Computed values

[PW91] corundum-type Ti2O3 [R-3c] (remark: doubtful): N(E) within ~0.2 eV of EF = 0.416 states/eV per atom
[DFT-PBE] Ni3V2Sb4 [P63/mmc]: total magnetic moment per atom = 0.00 μB/atom
[DFT-PBEsol] Mg4SSe2Te [P3m1]: hole effective mass mh* harmonically averaged over directions = 0.503 m_e
[DFT-PBEsol] PbAg2GeS4 [Ama2]: atomic volume = 21.7 Å³ per atom
[DFT-PBEsol] TiSiC2 [P3m1], P3m1 ordering, 25% unlike pairs: calculated bandgap = 1.01 eV
[PBE+D3(BJ)] Pt3Se4Te2 [P-3m1], +1.5% biaxial strain parallel to (0001): lattice constant a = 3.933 angstrom, unit-cell parameter c = 14.40 angstrom, crystal density = 9.949 g/cm^3, ⟨dNN⟩ = 2.596 angstrom, shortest bond length from Pt to its first coordination sphere = 2.565 angstrom, distance from platinum to the furthest atom in its first coordination sphere = 2.646 angstrom
[LAK] BaSr2Mn3O9 [P-3m1] (remark: not the ground state): calculated bandgap = 0.00 eV
[DFT-PBE] CoNiB [Ima2]: formation energy from the elements = -0.23 eV atom⁻¹
[MACE-MPA-0 (machine-learned potential)] B2 AgCl: atomic volume = 19.9 Å³ per atom; vs expt.: AgCl (Fm-3m): volume 21.33 Å³/atom (diffraction)
[DFT-PBEsol] BeGeP2 [I-42d]: atomic volume = 17.4 Å³ per atom
[PET-OMat-S (machine-learned potential)] cubic Ag2O, -0.5% biaxial strain parallel to (001): E_strain = -0.011 meV per atom, average of the two in-plane principal stresses (tension taken as positive) = 0.046 GPa
[DFT (LDA)] PtIrS2Te2 [Cm], +0.75% biaxial strain parallel to (001): calculated bandgap = 0.00 eV
[DFT-PBEsol] BaPbZr2O6 [I4mm]: average electron effective mass = 0.57 m_e
[DFT (LDA)] MgCd4Zn3O8 [Pm], +2.4% uniaxial strain along [001], other dimensions held: average electron effective mass = 0.09 m_e
[MACE-MPA-0 (machine-learned potential)] Al4InAsSb4 [R3m]: stiffness matrix element C44 = 19.91 GPa
[PBE+D3(BJ)] MoWS4 [P-6m2], under uniaxial strain of +1% in the [11-20] direction: lattice constant a = 3.154 angstrom, unit-cell parameter c = 12.09 angstrom, crystal density = 6.471 g/cm^3, ⟨dNN⟩ = 2.400 angstrom, shortest bond length from W to its first coordination sphere = 2.404 angstrom, distance from tungsten to the furthest atom in its first coordination sphere = 2.412 angstrom
[DFT (LDA)] AgCu3InBi [P-6m2]: N(E) within ~0.2 eV of EF = 0.320 states/eV per atom
[DFT-PBEsol] ZnHgCd3Se5 [Cm]: crystal density = 6.138 g/cm^3, ⟨dNN⟩ = 2.559 angstrom, lattice constant a = 22.06 angstrom, cell length b = 4.234 angstrom, unit-cell parameter c = 6.007 angstrom, β (conventional cell) = 105.8 deg
[DFT-PBE] AgCuCl2 [P4/mmm]: formation energy from the elements = -0.29 eV atom⁻¹
[PET-OMat-S (machine-learned potential)] Nb3W2Mo [P3m1], +1.6% uniaxial strain along [11-20]: atomic volume = 17.1 Å³ per atom
[PBE+D3(BJ)] Ga3InTe2Se2 [P3m1], -1.5% biaxial strain parallel to (0001): strain perpendicular to the (0001) plane = 1.264 %
[rev-vdW-DF2] Co3GaNb2 [P6_3/mmc]: N(E) within ~0.4 eV of EF = 1.268 states/eV per atom
[DFT-PBEsol] Hf2SrPbO6 [P4/mmm]: formation energy from the elements = -3.05 eV atom⁻¹
[PET-MAD-S 1.6 (machine-learned potential)] YScO3 [R3c]: atomic volume = 12.8 Å³ per atom